DFT (PBE) gives Na3BS3 [P-1] a volume of 21.2 Å³ per atom. In the lab, Na3BS3 (C2/c) shows a volume of 20.90 Å³/atom (diffraction). r2SCAN meta-GGA gives BaCaZn2Si2 (barium calcium zinc silicide) [P-6m2] a volume of 23.9 Å³ per atom. r2SCAN+rVV10 predicts that K2CoC2O6 [P-1] has a magnetic moment of 0.00 μB per atom. r2SCAN meta-GGA predicts that CaICl [P-3m1] has a density of 3.16 g/cm³, an energy above competing phases of 33 meV/atom and a cohesive energy of 3.82 eV/atom. r2SCAN+rVV10 predicts that Rb2Ni3Se4 (rubidium nickel selenide) [Fmmm] has a volume of 24.0 Å³ per atom. HSE06 hybrid DFT gives SrP3 (strontium phosphide) [C2/m] a volume of 22.2 Å³ per atom. r2SCAN meta-GGA predicts that LaZnPO [P4/nmm] has a volume of 18.1 Å³ per atom. r2SCAN+U predicts that VAl2BO6 [Pnma] has a largest atomic moment of 1.47 μB, a magnetisation of 0.00 T and a lead of parallel spins over the best other order of -3 meV per magnetic atom. r2SCAN+rVV10 gives Tl2FeGaO4 (thallium iron gallium oxide) [I-4] a formation energy of -1.43 eV per atom. DFT (PBE) predicts that Li4TiO4 [Cmcm] has a formation energy of -2.41 eV per atom. r2SCAN+rVV10 gives Sr3Mg3P4 [Cmc21] a density of 3.06 g/cm³, an energy above competing phases of 43 meV/atom and a cohesive energy of 3.70 eV/atom. r2SCAN meta-GGA predicts that Co2PO4F [I4_1/amd] has a density of 4.26 g/cm³ and a cohesive energy of 5.10 eV/atom.